DFT results

Task: estimate the r2SCAN result for AlAg (space group P2/m, monoclinic).
Answer: lattice parameter along the a axis 4.724 Å, cell length b 2.879 Å, c 7.226 Å, volumetric mass density 6.835 g cm⁻³, ⟨d$_{NN}$⟩ 2.751 Å and ∠(a, c) of the conventional cell 91.04 deg

Q: What does PBEsol give for CdMgTe$_2$ (space group P$\bar{4}$m2, tetragonal)?
A: The lattice parameter along the a axis is 4.583 Å, the c is 6.437 Å, the volumetric mass density is 4.815 g cm⁻³ and the ⟨d$_{NN}$⟩ is 2.793 Å.

Q: What does PBEsol give for sphalerite ZnSe ((111) in-plane biaxial strain of +2%)?
A: The lattice parameter along the a axis is 5.682 Å, the volumetric mass density is 5.231 g cm⁻³, the ⟨d$_{NN}$⟩ is 2.443 Å, the smallest first-neighbour distance of zinc is 2.443 Å, the d$_{max}$ from Zn to its first coordination shell is 2.466 Å and the lattice strain perpendicular to the (111) planes is -1.276 %.
Experimentally, unstrained ZnSe (F-43m) has a = 5.668 Å (300 K). Experimentally, unstrained ZnSe (zincblende, F-43m) has a density of 5.262 g/cm³.

Task: estimate the PBEsol result for layered NbLiO$_2$.
Answer: lattice parameter along the a axis 2.891 Å, c 10.39 Å, volumetric mass density 5.821 g cm⁻³ and ⟨d$_{NN}$⟩ 2.110 Å
In the lab, NbLiO2 (P63/mmc) shows a = 2.906, c = 10.447 Å (hexagonal, X-ray powder diffraction).

Q: What does PBEsol give for marcasite FeS$_2$ (space group Pnnm, orthorhombic) (uniaxial strain ∥ [001]: -1.5%)?
A: The lattice parameter along the a axis is 4.397 Å, the cell length b is 5.345 Å, the c is 3.296 Å, the volumetric mass density is 5.143 g cm⁻³, the ⟨d$_{NN}$⟩ is 2.196 Å and the smallest first-neighbour distance of iron is 2.196 Å.
Measurements on FeS2 (marcasite, Pnnm) find a = 4.447, b = 5.429, c = 3.385 Å (single crystal, 160 K, Pnnm setting, single-crystal X-ray diffraction, on the paper's own axes). Measurements on unstrained FeS2 (marcasite, Pnnm) find a density of 4.9 g/cm³ (mineral specific gravity).

Q: What does PBEsol give for CdCN$_2$ (space group R$\bar{3}$m, rhombohedral) (external pressure of 20 GPa)?
A: The lattice parameter along the a axis is 3.264 Å, the c is 14.56 Å, the volumetric mass density is 5.654 g cm⁻³, the ⟨d$_{NN}$⟩ is 1.474 Å, the smallest first-neighbour distance of nitrogen is 1.220 Å and the d$_{max}$ from N to its first coordination shell is 1.220 Å.
In the lab, CdCN2 (R-3m) at ambient pressure shows a = 3.532, c = 14.555 Å (diffraction).

Q: What does PBEsol give for AlCuNi (space group P3m1, trigonal)?
A: The lattice parameter along the a axis is 2.646 Å, the c is 5.954 Å, the volumetric mass density is 6.865 g cm⁻³ and the ⟨d$_{NN}$⟩ is 2.458 Å.

Q: What does PBEsol give for tetragonal TiPbO$_3$ (space group P4mm, tetragonal) (external pressure of 12 GPa)?
A: The lattice parameter along the a axis is 3.841 Å, the volumetric mass density is 8.785 g cm⁻³, the ⟨d$_{NN}$⟩ is 2.021 Å, the smallest first-neighbour distance of lead is 2.583 Å and the d$_{max}$ from Pb to its first coordination shell is 2.721 Å.
When TiPbO3 (tetragonal, P4mm) at ambient pressure is measured, a = 3.904, c = 4.151 Å and the density is 7.95 g/cm³ (single crystal, 293 K).